DFT results

Al4Ga3InSb8 (R3m, rhombohedral) | MACE-MPA-0 (machine-learned potential) | lowest ω_opt(Γ) (< 0 if imaginary) 21.92 cm^-1
CaSnO2S (P4mm) | DFT-r2SCAN | CBM effective mass 0.20 m₀
HgNaRb2F6 (Fm-3m, cubic) | PET-MAD-S 1.6 (machine-learned potential) | volume per atom 16.9 A^3/atom
Ag2KPSe4 (I-42m, tetragonal) | DFT-PBEsol (remark: doubtful: the gap is so narrow that the bands may be inverted) | CBM effective mass 0.15 m₀
Fe3Ni2 (Immm, orthorhombic) | DFT-r2SCAN (remark: doubtful: it relaxed to a cell whose proportions differ from the given one's by over 8%) | bulk modulus 183 GPa; vs experimental value: Fe0.60Ni0.40 (alloy, Fm-3m): bulk modulus 129 GPa (paramagnetic-state modulus)
CuBS2 (I-42d) | r2SCAN+D3(BJ) | calculated minimum direct energy gap 1.926 eV; vs experimental value: optical gap 3.61 eV (at an unstated temperature, by diffuse reflectance, on a powder)
SnMgSi2Sb4 (I-4, tetragonal) | HSE12s | calculated Eg 0.00 eV
Li2SnF6 (lithium hexafluorostannate) (P-31m, trigonal) | DFT (LDA) | calculated Eg 4.94 eV
ZnCd3Se2Te2 (P3m1, trigonal) | DFT-r2SCAN | lattice parameter a 4.403 Å | lattice constant c 14.46 Å | crystallographic density Dx 5.582 g/cm^3 | average nearest-neighbor distance 2.660 Å
InSrBa (F-43m, cubic) | DFT-HSE06 | bulk modulus 17 GPa
Zr5Ta2 (I4/mmm, tetragonal) | PET-MAD-S 1.6 (machine-learned potential) | formation energy per atom 0.06 eV atom⁻¹
Mg2CdZn3Te6 (P3m1) | DFT-HSE06 (remark: doubtful: it includes the strain energy of another functional's geometry) | formation energy per atom -0.74 eV atom⁻¹